DFT results

| Compound | Symmetry | Case | Theory | Remark | Result | measured |
|---|---|---|---|---|---|---|
| Au3Cu | Pmmn | (001) in-plane biaxial strain of +0.8% | HSE06 | doubtful: the k-mesh, or the interpolation on it, may be too coarse | average DOS within approximately ±0.2 eV of the Fermi level 0.261 states/eV per atom | - |
| BaCaPd2Si2 | P4mm | - | PBEsol | - | average DOS within approximately ±0.2 eV of the Fermi level 0.667 states/eV per atom | - |
| ZrPd3 | Pm-3m | - | SCAN | - | average DOS within approximately ±0.2 eV of the Fermi level 0.358 states/eV per atom; average electron speed at the Fermi level 2.744 10⁵ m/s | - |
| NiPt2AgAl4 | Pmmm | - | HSE06 | - | average DOS within approximately ±0.2 eV of the Fermi level 0.247 states/eV per atom | - |
| SrRhCuGe2 | I-4m2 | - | OFR2 | - | average DOS within approximately ±0.2 eV of the Fermi level 0.577 states/eV per atom | - |
| AgIn3Sb3 | Fmm2 | using the CuIn3Sb3 cell parameters | PBEsol | - | average DOS within approximately ±0.2 eV of the Fermi level 0.496 states/eV per atom | - |
| NbCo4Pt | F-43m | (001) in-plane biaxial strain of +1.5% | r2SCAN | - | average DOS within approximately ±0.2 eV of the Fermi level 1.003 states/eV per atom; spin polarization P close to the Fermi level -65.99 %; max. atomic spin moment ms 1.910 μB | - |
| Hf2VPb | P4/mmm | - | PBEsol+SOC | - | average DOS within approximately ±0.2 eV of the Fermi level 0.886 states/eV per atom | - |
| TaCo2Al | Fm-3m | (110) in-plane biaxial strain of +2% | vdW-DF-cx | - | average DOS within approximately ±0.2 eV of the Fermi level 0.646 states/eV per atom; average electron speed at the Fermi level 2.451 10⁵ m/s; spin polarization P close to the Fermi level 0.10 %; max. atomic spin moment ms 0.841 μB | unstrained TaCo2Al (Fm-3m): ordered moment 0.75 μB (for Co) |
| Ba2HfNbO6 | Fm-3m | - | TASK | - | average DOS within approximately ±0.2 eV of the Fermi level 0.246 states/eV per atom | - |
| Sc2AsBi | P4/mmm | - | MS2 | - | average DOS within approximately ±0.2 eV of the Fermi level 0.129 states/eV per atom | - |
| ZrGa2-type TiAl2 | - | - | r2SCAN | - | average DOS within approximately ±0.2 eV of the Fermi level 0.399 states/eV per atom | - |
| ZrTiSn2Se2 | P4mm | - | HSEsol | - | average DOS within approximately ±0.2 eV of the Fermi level 0.230 states/eV per atom | - |
| MnS2 | P-3m1 | ε_biax = +3.6% in the (0001) plane, all other strains zero | MVS | - | average DOS within approximately ±0.2 eV of the Fermi level 0.187 states/eV per atom; average electron speed at the Fermi level 3.740 10⁵ m/s; spin polarization P close to the Fermi level 90.98 %; max. atomic spin moment ms 3.428 μB | unstrained MnS2 (pyrite, Pa-3): ordered moment 5 μB (for Mn) |
| Y4NiGa3 | Imm2 | - | r2SCAN | - | average DOS within approximately ±0.2 eV of the Fermi level 0.746 states/eV per atom | - |
| CrNi3 | Pmmm | +0.5% biaxial strain in the (001) plane | TASK | - | average DOS within approximately ±0.2 eV of the Fermi level 1.294 states/eV per atom; average electron speed at the Fermi level 1.899 10⁵ m/s; spin polarization P close to the Fermi level 13.39 %; max. atomic spin moment ms 2.814 μB | - |
| NbRu8 | I4/mmm | - | r2SCAN | - | average DOS within approximately ±0.2 eV of the Fermi level 1.106 states/eV per atom | - |
| MoReSe4 | P-6m2 | - | LAK | - | average DOS within approximately ±0.2 eV of the Fermi level 0.331 states/eV per atom; spin polarization P close to the Fermi level 98.83 %; max. atomic spin moment ms 1.099 μB | - |
| Zr4SnC2Se | P-6m2 | -1.5% biaxial strain in the (0001) plane | PBEsol | - | average DOS within approximately ±0.2 eV of the Fermi level 0.315 states/eV per atom; E_strain 6.311 meV/atom; avg. in-plane stress (+ = tension) -4.226 GPa | - |
| Sc2Ti6N | Fm-3m | +3% uniaxial strain along [001], other dimensions held | revTPSS | - | average DOS within approximately ±0.2 eV of the Fermi level 1.442 states/eV per atom | - |
| MgTiH6 | R-3 | - | WC | - | average DOS within approximately ±0.2 eV of the Fermi level 0.244 states/eV per atom | - |
| ScNiAl2 | Cmcm | uniaxial strain ∥ [100]: +3.6% | r2SCAN | - | average DOS within approximately ±0.2 eV of the Fermi level 0.430 states/eV per atom; E_strain 9.105 meV/atom; axial stress under uniaxial loading (tensile positive) 5.192 GPa | - |
| In2CAt2 | P-3m1 | - | WC | - | average DOS within approximately ±0.2 eV of the Fermi level 0.360 states/eV per atom | - |
| Nb2W4Mo3 | P-3m1 | - | r2SCAN+rVV10 | - | average DOS within approximately ±0.2 eV of the Fermi level 0.435 states/eV per atom | - |
| VRe8 | I4/mmm | - | PBEsol | - | average DOS within approximately ±0.2 eV of the Fermi level 0.964 states/eV per atom | - |
| ordered Hf0.75Zr0.25P | P3m1 | - | LDA | - | average DOS within approximately ±0.2 eV of the Fermi level 0.269 states/eV per atom | - |
| Cr3Al2B2 | Cmmm | (001) in-plane biaxial strain of +1% | r2SCAN | not the ground state | average DOS within approximately ±0.2 eV of the Fermi level 0.360 states/eV per atom; spin polarization P close to the Fermi level -60.24 %; max. atomic spin moment ms 2.646 μB; E_strain 2.627 meV/atom; avg. in-plane stress (+ = tension) 3.986 GPa | - |
| Ti3NbW2Ag2 | Pmm2 | at 3 GPa | r2SCAN | - | average DOS within approximately ±0.2 eV of the Fermi level 0.923 states/eV per atom | - |
| ordered Ta0.4Nb0.6 | I4/mmm | using the Ta2Mo3 cell parameters | PBEsol | - | average DOS within approximately ±0.2 eV of the Fermi level 1.317 states/eV per atom; isotropic shear modulus μ (Hill approximation) 54.41 GPa; Hill Young's modulus EH 152.6 GPa; elastic tensor component C11 357.8 GPa; elastic tensor component C12 208.9 GPa; elastic tensor component C13 212.9 GPa | - |
| Hf3Ta2N5 | C2/m | +3.6% biaxial strain in the (001) plane | LDA | - | average DOS within approximately ±0.2 eV of the Fermi level 0.314 states/eV per atom | - |
| TiTa2Cu | P4mm | - | MS-B86bl | - | average DOS within approximately ±0.2 eV of the Fermi level 0.944 states/eV per atom; average electron speed at the Fermi level 3.670 10⁵ m/s | - |
| Fe4InGaN2 | P-6m2 | - | HSE06 | - | average DOS within approximately ±0.2 eV of the Fermi level 0.335 states/eV per atom; spin polarization P close to the Fermi level -54.67 %; max. atomic spin moment ms 3.578 μB | - |